Computed values

Ca2NbBiO6 [R3]
functional: PBEsol
volume: 14.1 Å³/atom

C4H4N8O2 [P21/c]
functional: rVV10
volume: 9.9 Å³/atom
measured: volume = 10.03 Å³/atom (153 K, diffraction)

C4H6N4O3S2 [P-1], at 6 GPa
functional: PET-MAD-S 1.6+D3(BJ) (machine-learned potential)
volume: 8.6 Å³/atom
measured: C4H6N4O3S2 (P-1) at ambient pressure: volume = 10.81 Å³/atom (100 K, diffraction)

AlW5N6 [P3m1]
functional: r2SCAN
volume: 11.5 Å³/atom

SnCdAsP [P1]
functional: PBEsol
volume: 26.5 Å³/atom

tantalum monophosphide [I41md], +1.6% uniaxial strain along [110]
functional: HISS+SOC
volume: 15.6 Å³/atom

Ga2CuRh2MnTi2 [P-4m2]
functional: PBEsol
volume: 13.3 Å³/atom

LaGaO3 [Pm-3m]
functional: PBEsol
volume: 11.6 Å³/atom
measured: LaGaO3 (Pnma): volume = 11.78 Å³/atom (diffraction)

Sc4AsSb2Bi [P2/m]
functional: r2SCAN
volume: 24.7 Å³/atom

hafnium germanate [P-4m2]
functional: PBEsol
volume: 10.4 Å³/atom
measured: HfGeO4 (I41/a): volume = 10.34 Å³/atom (diffraction)

Cu2GeSeS2 [Cc]
functional: HSE06
volume: 19.6 Å³/atom

Mg4CaSr5 [P4/mmm]
functional: r2SCAN
volume: 39.4 Å³/atom

NiV4InSe8 [F-43m]
functional: r2SCAN
remark: doubtful
volume: 21.1 Å³/atom

Li2EuGeS4 [I-42m], +0.75% biaxial strain in the (100) plane
functional: PBEsol
volume: 19.8 Å³/atom

Pb3Ti5 [P63/mcm]
functional: PBEsol
volume: 19.4 Å³/atom

BeO2 [Pa-3]
functional: TM
volume: 6.5 Å³/atom